Computed values

- hexagonal LuSi₂ (101̄1) surface: r²SCAN ΔE_ads of undissociated NH₃ at the r²SCAN level -0.99 eV
- Mg2WMoO6 in P1: r2SCAN+U heat of formation -2.44 eV/atom
- IScTe in Pmmn, #59: rev-vdW-DF2 calculated smallest direct bandgap minus fundamental bandgap of an isolated layer 0.02 eV, isolated-layer ionization energy IE (work function if metallic) 5.34 eV, vacuum level difference across the freestanding monolayer 0.00 eV, calculated bandgap difference ΔEg (isolated layer minus bulk crystal) 0.15 eV, total magnetic moment per area of an isolated single layer 0 μB per nm²
- ZrGeO4 in I41/a, (001) surface: the study of adsorption in HSE06+D4 (starting from r2SCAN's structures) E_ads(H) from HSE06+D4 0.75 eV
- K3BaNb4O12 in Im-3m: r²SCAN cell volume per atom 13.0 Å^3/atom
- GeSe₂ in Fdd2, #43: HSE06 calculated electronic band gap 2.53 eV; vs experimental value: GeSe2 (P21/c): band gap 2.74 eV (at an unstated temperature)
- Ga₂Mg₃S₆ in R3̄m, #166: r²SCAN density ρ 3.06 g/cm³, formation energy with respect to competing phases 6 meV per atom, cohesive energy per atom 3.89 eV/atom
- L12 Ni₃Si (110) surface, non-spin-polarized: r²SCAN surface formation energy 2.55 J/m²